Si4GeSn3 (space group R3) was studied in DFT-HSE06, where its calculated band gap equals 0.00 eV. As4CdGa2Si (space group I-42m) was studied in DFT-r2SCAN, where its calculated band gap equals 0.80 eV. Within DFT-r2SCAN, AlGe2InLa (space group P3m1) is found to have a calculated band gap of 0.00 eV. SnSr2Te3 (space group Immm) was studied in DFT-HSE06, where its calculated band gap equals 1.54 eV. Within DFT-HSE06, As3Ge2HgMgP (space group P1) is found to have a calculated band gap of 0.92 eV. BaCu2S2 (space group I41/amd) was studied in DFT-HSE06, where its calculated band gap equals 2.71 eV. In experiments on BaCu2S2 (α, Pnma), the band gap is 2.3 eV. Within DFT-r2SCAN, Fe4Ir (space group I4/m) is found to have a calculated band gap of 0.00 eV. AgF3Li2 (space group Immm) was studied in DD-r2SCANH, where its calculated band gap equals 6.00 eV. cinnabar-type mercury telluride was studied in TASK, where its calculated band gap equals 1.41 eV. Experimentally, HgTe (zincblende, F-43m) has a band gap of 0.0 eV (298 K, zero-gap, direct). N6NbTaZn4 (space group C2) was studied in DFT-HSE06, where its calculated band gap equals 2.68 eV. Within DFT-r2SCAN, CoNb2Ni3 (space group R-3m) (at 2.5 GPa) is found to have a calculated band gap of 0.00 eV. Within HISS+SOC, CdCsKO2 (space group C2/m) is found to have a calculated band gap of 2.74 eV. Within DFT-r2SCAN, BiCsF6Hg (space group P312) is found to have a calculated band gap of 3.87 eV. Within HSE06+D3(BJ), GaIn3S2SeTe (space group Cm) is found to have a calculated band gap of 1.31 eV. Within DFT-PBEsol, LaPPt3 (space group P4mm) is found to have a calculated band gap of 0.00 eV. Measurements on LaPPt3 (antiperovskite-based tetragonal, P4/nmm) find a band gap of 0 eV (a metal, no gap). Within PBEsol+DMFT, NiAl3 (space group Cmcm) is found to have a calculated band gap of 0.00 eV. In experiments on NiAl3 (Pnma), the band gap is 0 eV (metallic, no gap). Within DFT-HSE06, In3AlAs3Sb (space group Pmm2) (at 1 GPa) is found to have a calculated band gap of 0.57 eV. Al2MgSe4 (space group I-42m) was studied in DFT-HSE06, where its calculated band gap equals 3.09 eV. Within DFT-r2SCAN, PbCd2ZnSe4 (space group Pm) (+1.2% biaxial strain in the (001) plane) is found to have a calculated band gap of 0.93 eV. CsK3H4O4 (space group P1) was studied in DD-RSH-CAM, where its calculated band gap equals 7.98 eV. Within DFT (LDA), barium sulfide (space group P63/mmc) is found to have a calculated band gap of 1.62 eV. In experiments on BaS (NaCl type, Fm-3m), the band gap is 3.81 eV (single crystal, 2 K, indirect, X conduction band to Gamma valence band). Within DFT-HSE06, Ta6AgPd3 (space group Amm2) (on the lattice of Ta6AgAu3) is found to have a calculated band gap of 0.00 eV. AlGa2Sb3 (space group C2221) was studied in evGW0@PBEsol, where its calculated band gap equals 1.16 eV. CNNb4 (space group P-3m1) was studied in DFT-PBEsol, where its calculated band gap equals 0.00 eV. Within HSE12s+SOC, BaCuIr2 (space group R3m) is found to have a calculated band gap of 0.00 eV. vacancy-ordered double perovskite Cs2SnCl6 (space group Fm-3m) was studied in mBEEF, where its calculated band gap equals 3.35 eV. Experiment gives it an optical gap of 4.53 eV (powder, diffuse reflectance). Within DFT-HSE06, BiIn3Te4 (space group I4/mmm) is found to have a calculated band gap of 0.00 eV. MgSiZn (space group P-62m) was studied in DFT-HSE06, where its calculated band gap equals 0.00 eV. K2NbO6Ta (space group R3) was studied in DFT-r2SCAN, where its calculated band gap equals 4.63 eV. Experiment gives KTa0.5Nb0.5O3 (alloy) a band gap of 3.6 eV. Within r2SCAN+rVV10, Ge2S3 (space group C2/m) is found to have a calculated band gap of 0.00 eV. Within AM05, BiGaO6Sr2 (space group C2/m) is found to have a calculated band gap of 0.71 eV. AuCdCsSe2 (space group Cmme) (+0.75% biaxial strain in the (001) plane) was studied in RS-DDH, where its calculated band gap equals 3.14 eV.